Calculated properties

Calculations on Ba2Ir2N3F3 in Fmm2 with r²SCAN (remark: doubtful: it includes the strain energy of another functional's geometry) yield a formation energy of -1.45 eV per atom.
Calculations on orthorhombic ordered Si$_{0.5}$Ge$_{0.5}$ in #51 ((010)-plane biaxial strain: +2%) with GGA-PBEsol (remark: without LO-TO splitting) yield a highest zone-center phonon frequency of 453 cm⁻¹. Measurements on Si0.5Ge0.5 (diamond-type random alloy, Fd-3m) find a highest zone-centre phonon of 490 cm⁻¹ (film, 300 K, Raman scattering).
Calculations on orthorhombic Ba3 Hf1 O9 Ti2 in #38 with DFT-LDA yield a mean electron effective mass of 0.79 electron masses.
Calculations on trigonal ordered Na$_{1.5}$Li$_{1.5}$Sb in #156 with PET-MAD-S 1.6 (machine-learned potential) yield a lowest optical phonon at the zone centre (negative if imaginary) of 43.41 cm⁻¹.
With PBE+U, we obtain for Ni3MnGeO7 in P63 a volume of 10.7 Å³ per atom.
With GGA-PBE, we obtain for trigonal Cr1 Mo1 N3 V1 in #156 (at 4.5 GPa) (remark: doubtful) a volume of 9.1 Å³ per atom.
Calculations on cubic KNbO$_{3}$ (potassium metaniobate) in #221 ((110)-plane biaxial strain: -1.5%) with SevenNet-0+D3(BJ) (machine-learned potential) yield a volume of 12.9 Å³ per atom. When unstrained KNbO3 (P4mm) is measured, the volume is 12.98 Å³/atom (diffraction).
With rigid-ion Morse (force field), we obtain for monoclinic Ge1 O6 Si2 in #5 ((100) biaxial strain, ε$_{∥}$ = +1.6%, ε$_{⊥}$ = 0) an energy relative to the unstrained cell of 1.491 meV/atom and a mean in-plane stress, positive in tension of 1.040 GPa.
With r²SCAN, we obtain for Pb2STe in P4/nmm (at 4.5 GPa) a change in volume of -7.683 %.
With GGA-PBEsol, we obtain for hexagonal lanthanum trichloride a volume of 25.8 Å³ per atom.
With DFT-LDA, we obtain for hexagonal Ag1 B1 Mg1 O3 in #194 a theoretical band gap of 0.50 eV.
With r²SCAN, we obtain for HfGe2TiO8 in C2/m (+2% biaxial strain in the (010) plane, other dimensions held) a mean electron effective mass of 0.51 electron masses.